Li3Zr3Se4S2 (Fddd, orthorhombic)
functional: r2SCAN
intermediate principal plasma energy normalized to the largest: 0.96
flat-surface solar absorptance: 61 %
light transmittance τv of a layer of thickness 200 nm under daylight illumination: 3 %
plasmonic FOM (−Re ε/Im ε) at 555 nm: 0.00
reflectance R at λ = 555 nm: 19 %
reflectance contrast between polarisations at 555 nm: 9 points

BaCuO2(O2) (P-1, triclinic)
functional: Boltzmann equation in r²SCAN+U
proportion of κ_lat carried by intermode tunnelling at 300 K calculated with r2SCAN+U: 8 %
mean phonon Γ/ω (r2SCAN+U, 300 K): 3.9 %

FeCo2Ge2 (Pmma, orthorhombic)
functional: r2SCAN
volumetric mass density: 8.39 g/cc
energy relative to competing phases: 111 meV/atom
cohesive energy (E_coh): 4.42 eV atom⁻¹
density of states at the Fermi level: 0.71 per eV per atom

Mg2AgB3 (130) surface (Cmcm, orthorhombic)
functional: r2SCAN
WF: 4.26 eV

Cd4SeS3 (P-4m2, tetragonal)
functional: HSE06
calculated electronic band gap: 1.91 eV

LiPd3H4 (Pbam, orthorhombic)
functional: PBEsol
net spin moment: 0.00 Bohr magnetons per atom

MgSiAs2 (Pna21)
functional: r²SCAN, quasi-harmonic to first order
r2SCAN-calculated average linear thermal expansivity at T = 300 K: 5.3 ppm/K
linear thermal expansivity α averaged from 300 K to 1000 K using the r2SCAN meta-GGA: 6.1 ppm/K
r2SCAN Grüneisen parameter γ at 300 K: 0.65
αV BT (300 K, r²SCAN): 1.02 MPa/K
coefficient of thermal expansion αa in the a direction at 300 K calculated with r2SCAN: 3.4 ppm/K
αb (300 K, r2SCAN): 9.1 ppm/K

Na9Be3B10O21(BO3) (R3, rhombohedral)
functional: HSE06
calculated min. direct gap: 4.85 eV

Zn4Sn2SeS3Cl8 (P2/c, monoclinic)
functional: r²SCAN+rVV10 with independent particles and HSE06's gap, where absorption reaches 1 per μm
remark: by direct transitions alone, 0.42 eV above the indirect gap
photon energy at α = 1 × 10⁴ cm⁻¹: 2.72 eV

chalcopyrite CuInTe2
functional: r²SCAN+rVV10
lattice thermal conductivity along the a axis at 300 K from the Boltzmann transport equation with r2SCAN: 8.18 W m⁻¹ K⁻¹
κ_lat,b (300 K, BTE, r2SCAN): 8.18 W m⁻¹ K⁻¹
lattice thermal conductivity along the c axis at 300 K (BTE, r2SCAN): 8.02 W m⁻¹ K⁻¹
r2SCAN BTE mean free path Λ50 at 50% thermal conductivity accumulation at 300 K: 138.7 nm
κL (avg., isotopically pure, 300 K, r2SCAN-BTE): 8.23 W m⁻¹ K⁻¹
four-phonon scattering fraction for heat-carrying modes at 300 K from the Boltzmann transport equation with r2SCAN: 19.0 %
experiment: thermal conductivity = 4.9 W/(m K) (chalcopyrite, 300 K), thermal conductivity = 5.9 W/(m K) (300 K, less the electrons' part, lattice part)

Zr2MoN2 (I4/mmm, tetragonal)
functional: PBEsol
G-modulus: 149 GPa
Young's modulus: 377 GPa

ErOCl (R-3m, rhombohedral)
functional: r²SCAN+rVV10
average volume per atom: 18.5 Å³ per atom

Li3BC2 (C2/m)
functional: r2SCAN
net spin moment: 0.00 Bohr magnetons per atom

Bi2Hg4TaO3F7 (Pc, monoclinic)
functional: r²SCAN+rVV10
average volume per atom: 15.6 Å³ per atom

Mg2SnGeN4 (I-4, tetragonal)
functional: r2SCAN
volumetric mass density: 4.80 g/cc
energy relative to competing phases: 34 meV/atom
cohesive energy (E_coh): 4.30 eV atom⁻¹

trirutile ZnTa2O6
functional: r2SCAN
high-frequency dielectric constant ε∞ (r2SCAN): 5.10